Calculated properties

| compound | space group | case | theory | remark | result | experimental value |
|---|---|---|---|---|---|---|
| NiTe | R3m | - | CHGNet 0.3.0 (machine-learned potential) | - | atomic volume 19.6 Å³/atom | NiTe (P63/mmc): volume = 18.45 Å³/atom (diffraction) |
| Pd2BaSb2 | P4/mmm | +2% biaxial strain in the (001) plane, other dimensions held | CHGNet 0.3.0 (machine-learned potential) | - | min. optical phonon freq. at Γ (imag. as negative) -25.30 cm-1 | - |
| Al2GaIn2Sb5 | Imm2 | - | PBE | - | atomic volume 32.5 Å³/atom | - |
| Ca2AsBr | P-6m2 | - | PBEsol | - | E_form -1.42 eV/atom | - |
| Hf2Ba2O5S | Pmmm | - | PBE | - | lattice parameter a 4.170 angstrom; cell parameter along the b axis 4.778 angstrom; c 8.388 angstrom; ρ 7.389 g/cc; mean distance to the closest neighbouring atom 2.289 angstrom; smallest first-neighbour distance of oxygen 2.062 angstrom | - |
| PbHfSrBaO6 | P4_2/mmc | - | MACE-MPA-0 (machine-learned potential) | without LO-TO splitting | top zone-centre optical mode 736 cm-1 | - |
| rhombohedral perovskite lanthanum aluminate | - | +2% biaxial strain in the (0001) plane | PET-MAD-S 1.6 (machine-learned potential) | - | atomic volume 11.2 Å³/atom | unstrained LaAlO3 (R-3c): volume = 10.85 Å³/atom (diffraction) |
| Mo2WTaSe8 | Pmm2 | -1.2% biaxial strain in the (010) plane | optB88-vdW | - | calculated band gap E_g 0.00 eV | - |
| LaCo3B4O12 | R32 | +3% biaxial strain in the (0001) plane | HSE06 | - | calculated band gap E_g 3.61 eV | - |
| MoGeSi | I4mm | +3% biaxial strain in the (001) plane | PBE | - | lattice parameter a 3.376 angstrom; c 7.995 angstrom; ρ 7.169 g/cc; mean distance to the closest neighbouring atom 2.624 angstrom; smallest first-neighbour distance of molybdenum 2.661 angstrom; first-shell Mo bond distance (max.) 2.736 angstrom | - |
| Ni2Pt2Co2FeMn | P4/mmm | - | r²SCAN | doubtful: it relaxed to a cell whose proportions differ from the given one's by over 8% | atomic volume 12.6 Å³/atom | - |
| gallium-II | I-43d | - | WC | - | average DOS within approximately ±0.2 eV of the Fermi level 0.402 states/eV per atom | - |
| ZrSeTe | - | sheet | optB88-vdW | doubtful: it includes the strain energy of another functional's geometry | E_form -1.13 eV/atom | - |
| alpha-cristobalite SiO2 | P43212 | +4.5% shear strain between [001] and [100] | LDA | - | mean distance to the closest neighbouring atom 1.611 angstrom; smallest first-neighbour distance of silicon 1.607 angstrom; first-shell Si bond distance (max.) 1.622 angstrom | - |
| Zn2Cd2S3Se | Pmm2 | - | Stillinger-Weber (force field) | - | polycrystalline shear modulus in the Voigt-Reuss-Hill approximation 33.14 GPa; Hill-averaged Young's modulus 85.89 GPa; VRH Poisson's ratio 0.296; longitudinal wave velocity of the polycrystalline aggregate 4.878 km s⁻¹; polycrystalline transverse sound velocity 2.626 km s⁻¹; Debye characteristic temperature from elastic data 307.2 K | - |
| Hf2SnBa3O9 | P4/mmm | - | r²SCAN | - | atomic volume 14.4 Å³/atom | - |